First-principles data

compound, symmetry, case, method, remark, highest zone-center phonon [cm⁻¹], measured
polar orthorhombic ZrO2, -, "uniaxial ε_[001] = +1.6%, ε_⊥ = 0", PBE, without LO-TO splitting, 690, "unstrained ZrO2 (monoclinic, P21/c): highest zone-centre phonon 753 cm⁻¹ (powder, Raman spectroscopy)"
OsCo, #221, -, PET-OMat-S (machine-learned potential), without LO-TO splitting, 197, -
AlBN2, #187, -, PET-MAD-S 1.6+D3(BJ) (machine-learned potential), without LO-TO splitting, 1255, -
ScAlO3, #161, external pressure of 4 GPa, PBEsol, without LO-TO splitting, 724, -
Cd4SSe2Te, #156, -, r2SCAN, without LO-TO splitting, 272, -
defect chalcopyrite CdIn2Te4, #82, +1.6% strain applied along the [001] axis, PBEsol, without LO-TO splitting, 174, unstrained CdIn2Te4 (I-42m): highest zone-centre phonon 169 cm⁻¹ (infrared reflectivity)
B2 MgAg, #221, -, LDA, without LO-TO splitting, 217, -
CdGa2S4, Fd-3m, -, PET-MAD-S 1.6+D3(BJ) (machine-learned potential), without LO-TO splitting, 413, CdGa2S4 (I-4): highest zone-centre phonon 367 cm⁻¹ (infrared reflectivity)
InGaPAs, R3m, +2.4% biaxial strain in the (0001) plane, PET-MAD-S 1.6 (machine-learned potential), without LO-TO splitting, 316, -
GaAl2P2N, #44, -, PET-OMat-S (machine-learned potential), without LO-TO splitting, 513, -
Ca2GeO4, #14, -, rigid-ion Morse (force field), without LO-TO splitting, 877, -
Al2PSb, #156, -1.5% strain applied along the [11-20] axis, PET-OMAD-S+D3(BJ) (machine-learned potential), without LO-TO splitting, 417, -
AlBNSb, #156, -, rev-vdW-DF2, without LO-TO splitting, 831, -
Sr2TiN2F2, I4/mmm, -, SevenNet-0 (machine-learned potential), without LO-TO splitting, 438, -
Ca2ZrTiO6, #87, in the Sr2ZrTiO6 lattice, PBEsol, without LO-TO splitting, 768, -
TaMo2WAs6, #8, -, PET-MAD-S 1.6 (machine-learned potential), without LO-TO splitting, 295, -
WMoTe4, -, "free-standing 2D crystal, ε_biax = -2% in plane", PBEsol, without LO-TO splitting, 290, -
alpha-quartz GeO2, -, -, rigid-ion Morse (force field), without LO-TO splitting, 1041, highest zone-centre phonon 960 cm⁻¹ (Raman)
BaHg, #221, -, MACE-MPA-0 (machine-learned potential), without LO-TO splitting, 62, -
TaMo2CrN4, #156, -, MACE-MPA-0 (machine-learned potential), without LO-TO splitting, 576, -
MgCd5Se6, P3m1, -, PBEsol, without LO-TO splitting, 292, -
trigonal Te, -, -0.8% strain applied along the [1-100] axis, PBEsol, without LO-TO splitting, 125, unstrained Te (P3221): highest zone-centre phonon 142 cm⁻¹ (Raman)
HfRe2, #194, ε_biax = +0.75% in the (0001) plane, PBEsol, without LO-TO splitting, 248, -
SbAlP2, #160, -, PBE, without LO-TO splitting, 471, -